First-principles data

Calculations on GeBiSbSe4 in R3m, no. 160 with r2SCAN+rVV10 yield an atomic volume of 27 Å³ per atom.
With PBE+D3, we obtain for Cd3F2Br4 in I4/mmm an atomic volume of 31 Å³ per atom.
Calculations on NiCuAl2 in P4/mmm, no. 123 with PET-OMat-S (machine-learned potential) yield an atomic volume of 13 Å³ per atom.
Experiment gives Si (Fd-3m) a volume of 20.02 Å³/atom (298 K, diffraction). With DFT (PBE), we obtain for diamond cubic Si in Fd-3m an atomic volume of 20 Å³ per atom.